Zr3Pd5(110) slab (P4/mmm, No. 123), slab thickness = 7.3 Å by PET-MAD-S 1.6 (machine-learned potential) → surface energy 1.58 J/m2
Ba2GaAl4Si3 (P-4m2, No. 115), neutral Ga on the Si site (4-fold site), cell size N_atoms = 40 by GGA-PBEsol (remark: doubtful) → density of states within about 0.4 eV of the Fermi level 0.337 states/eV per atom
Mg4HfSnO8 (F-43m), neutral O vacancy (next to 3 Mg and 1 Sn), 28-atom cell by r²SCAN → mean outward shift of the defect site's first shell of neighbours 0.054 Å, largest shift of a host atom 0.200 Å
CsVSe2(001) slab (C2/c, No. 15), slab thickness = 5.3 Å by GGA-PBEsol → magnetic moment 0.50 μB/atom
CsRb4Br5(001) slab (I4/mmm, No. 139), slab thickness = 17.3 Å by optB88-vdW → electron affinity 1.95 eV
LuAgTe2(100) slab (P-421m, No. 113), slab thickness = 6.9 Å by r²SCAN → surface energy 0.38 J/m2
Rh5Zn, (101) film, about 10 Å thick ({331} on the underlying cubic axes) by HSE12s → theoretical band gap 0.00 eV
beta-Lu2Si2O7, Ag atom occupying a Si lattice site, 1 in every 6 substituted by r2SCAN+D3(BJ) → net spin moment of the cell 1 μB, largest spin moment on one atom 0.507 μB
In2GaAsSb2 (I-4m2, No. 119), Pb atom occupying an In lattice site, 1 in every 10 substituted by HSE (remark: doubtful) → substitution energy 1.28 eV
Ca4Sn2N (I41/amd), (001) surface, 7.2 Å film by HSE → work function 3.34 eV
CaYPt2 (Fm-3m), (110) surface, 7.3 Å film by r²SCAN → mean distance to the nearest neighbour 2.905 Å, distance between the film's outermost nuclei 5.385 Å, shortest distance between two atoms 2.835 Å
YZr2N3 (P-3m1, No. 164) by PET-MAD-S 1.6 (machine-learned potential) → lowest optical phonon at the zone centre (negative if imaginary) 145.3 cm⁻¹
orthorhombic LaTiO3(100) slab (Pnma, No. 62), slab thickness = 5.6 Å by r2SCAN+D3(BJ)-ATM → work function 2.57 eV
Sn5SiN8 (Pm, No. 6) by HSE → volume 15.2 Å³/atom
Sn2PtS4Se2, neutral S vacancy (site 2 of 4) in a sheet, 27-atom cell, μ_i = μ_i(pure element) by r²SCAN → formation energy 2.14 eV
CaCu8As4 (I4/m), (101) surface, 7.1 Å film by optPBE-vdW → density of states within about 0.2 eV of the Fermi level 0.446 states/eV per atom
trirutile-type MgBi2O6, Te atom occupying a Bi lattice site, 1 in every 8 substituted by vdW-DF2 (remark: doubtful: it includes the strain energy of another functional's geometry) → substitution energy -1.08 eV
Pd5Se(010) slab (C2/m, No. 12), slab thickness = 4.3 Å by HISS → density of states within about 0.2 eV of the Fermi level 0.533 states/eV per atom
Nb2Ru (P-3m1), (10-10) surface, 3.9 Å film by r2SCAN+SOC (remark: doubtful: it includes the strain energy of another functional's geometry) → surface energy 2.66 J/m2
Mo by HSE → volume 15.4 Å³/atom [lab value: volume 15.58 Å³/atom (diffraction)]
AgCu2Al4 (Fmm2, No. 42) by DFT-LDA → density of states within about 0.4 eV of the Fermi level 0.354 states/eV per atom
Pb3CdSnS5 (Cm, No. 8), neutral Pb vacancy (site 2 of 3), 30-atom cell, μ_i = μ_i(pure element) by HSE (remark: doubtful: it includes the strain energy of another functional's geometry) → formation energy 1.17 eV
Cd2AlIn3O8 (R-3m, No. 166) by GGA-PBEsol (remark: doubtful) → mean electronic relative permittivity 4.762, long-wavelength refractive index (mean over directions) 2.182
Y2IrPd3Ga4 (P-4m2), neutral Pd vacancy (4-fold site), 30-atom cell, from the pure elements by GGA-PBEsol → formation energy 1.83 eV
Ga2Al4AsSb5 (P3m1, No. 156), Pb atom occupying an Al lattice site (site 2 of 4), 1 in every 16 substituted by r2SCAN+rVV10 (remark: doubtful: the moment doesn't fit the electron count, so bands are partly filled on this k-mesh) → net spin moment of the cell 0.556 μB, largest spin moment on one atom 0.061 μB
Sn6SiO8 (I-4m2, No. 119), Fe atom occupying a Sn lattice site, 1 in every 12 substituted by ωB97X → theoretical widest gap near the Fermi level 6.652 eV, theoretical gap between filled and empty levels 6.652 eV, net spin moment of the cell 4 μB, largest spin moment on one atom 3.599 μB
Ca2Cu3Zn (P63/mmc), (10-10) surface, 4.6 Å film by HSE → work function 2.57 eV
Ga2TeSe (C2/m, No. 12), ultrathin sheet, 3 layers thick by r2SCAN+D3(BJ) (remark: doubtful) → electron effective mass 0.22 m_e
Ta2C(10-10) slab (P-31m, No. 162), slab thickness = 17.1 Å by SG4 → work function 3.41 eV
La4PdSn3 (Pmm2, No. 25), neutral Sn vacancy (site 3 of 3), cell size N_atoms = 32 by r²SCAN → density of states within about 0.4 eV of the Fermi level 0.838 states/eV per atom
Ti5Ru4Rh(110) slab (P4/mmm, No. 123), slab thickness = 4.3 Å by PET-OMAD-S (machine-learned potential) → surface energy 2.24 J/m2
InAlSe2 (P-1, No. 2) by GGA-PBEsol → lattice constant a 6.141 Å, lattice constant b 6.292 Å, lattice constant c 6.854 Å, density 4.814 g/cm³, mean distance to the nearest neighbour 2.562 Å, shortest distance between two atoms 2.404 Å